Computed values

Crystal & Symmetry & Theory & Result & measured \\
\hline
copper metavanadate (CuV$_2$O$_6$) & Amm2 & r²SCAN & largest spin moment on one atom 0.672 μB & CuV2O6 (P-1): ordered moment = 0.72 μB (for Cu, assuming one of two possible magnetic structures, extrapolated to 0 K, by neutron diffraction, on a powder) \\
TiAg$_3$ & Fm-3m & GGA-PBEsol & calculated band gap 0.00 eV & - \\